Benchmark for C14H10N2O4PtS4 (P-1)

Volume. Calculations give 11.24 Å³/atom with r²SCAN+rVV10. Experiment gives 11.67 Å³/atom (173 K, diffraction).